Calculated properties

LaPt2GeSi (space group #129) was studied in the RPA on formation and cohesion (on PBEsol's orbitals), where its ΔE_f^RPA equals -1.04 eV/atom.

Within vdW-DF3-opt2, NaGaS2 (space group #15) is found to have an atomic volume of 21.1 Å³/atom.

Within r2SCAN+rVV10, monoclinic hafnium(IV) oxide (space group #14) is found to have a net magnetization of 0.00 Bohr magnetons per atom.

Within DFT-r2SCAN, La2NiCoO6 (space group R-3) is found to have a net magnetization of 0.30 Bohr magnetons per atom.

Within DFT-PBE, K2NaBiO4 (space group #13) is found to have a mass per unit volume of 4.78 g/cm3, a decomposition energy (negative if stable) of 11 meV per atom and an E_coh per atom of 3.54 eV/atom.

Ca2Cr2Si2C (space group I4/mmm) was studied in r2SCAN+rVV10, where its maximum magnetic moment on an individual atom equals 1.90 μ_B, its spontaneous magnetization equals 0.39 T, its abs((N_↑ − N_↓)/(N_↑ + N_↓)) at E_F equals 49 % and its min(E_non-FM) − E_FM equals 4 meV per magnetic atom.

LiV3O6 (space group #58) (double counting: following, kelvin: 600) was studied in PBEsol+DMFT at 600 K, paramagnetic, where its largest dynamically screened local magnetic moment along a single axis in the paramagnetic phase (DMFT) equals 1.9 μ_B and its maximum instantaneous local moment along a single axis (DMFT) equals 2.16 μ_B.

SrP2N4 (space group #182) was studied in DFT-r2SCAN, where its computed band gap equals 3.27 eV.

Within HSE06 with spin-orbit coupling, CuAu-type copper gallium ditelluride is found to have an E_g,dir − E_g (HSE06+SOC) of 0.09 eV and a SOC-induced band gap narrowing (HSE06) of 0.24 eV.

TiTa3SiB (space group #39) was studied in DFT-r2SCAN, where its mass per unit volume equals 11.94 g/cm3, its decomposition energy (negative if stable) equals 78 meV per atom, its E_coh per atom equals 7.16 eV/atom and its N(E_F) equals 0.49 per eV per atom.

NaRuO2 (space group #12) was studied in r2SCAN+rVV10, where its formation enthalpy equals -1.34 eV/atom.

Within DFT-r2SCAN, Fe5Al (space group #12) is found to have an atomic volume of 11.9 Å³/atom.

Hf2TcRh (space group Fm-3m) was studied in DFT-r2SCAN, where its formation enthalpy equals -0.84 eV/atom.

Within r2SCAN+rVV10, CsBaZn2Sb4 (space group #99) is found to have a net magnetization of 0.00 Bohr magnetons per atom.

PrAcN2 (space group #33) (temperature: 1200) was studied in PET-OMat corrected by r2SCAN, by classical dynamics at 300 K, where its coefficient of linear thermal expansion (CLTE) at 300 K from MD simulations using a DFT-corrected machine-learning potential equals 3.3 ppm/°C.

YGa2 (space group #191) was studied in DFT-r2SCAN, where its compression modulus equals 82 GPa.

Within DFT-HSE06, Ag2S4O13 (space group #5) is found to have a computed band gap of 5.01 eV.

Within DFT-r2SCAN, LiMo4S8 (space group #187) is found to have a formation enthalpy of -0.95 eV/atom.

Mg2Al (space group P-62m) was studied in DFT-r2SCAN, where its net magnetization equals 0.00 Bohr magnetons per atom.

Within DFT-r2SCAN, ScPtSi (space group P-6m2) is found to have a net magnetization of 0.00 Bohr magnetons per atom.

Cs2RbYI6 (space group #225) was studied in DFT-HSE06, where its computed E_g (direct) equals 4.39 eV.

cubic CsSnBr3 (space group Pm-3m) was studied in r2SCAN+rVV10, where its fraction of tin s states at the valence band edge equals 39 %.

Within r2SCAN+rVV10, HfZrI6 (space group #189) is found to have a formation enthalpy of -1.06 eV/atom.

Within DFT-r2SCAN, B33 zirconium cobalt (spin-unpolarized) is found to have a compression modulus of 148 GPa. In experiments on ZrCo (Pm-3m), the bulk modulus is 140 GPa (polycrystal, 296 K, ultrasonic).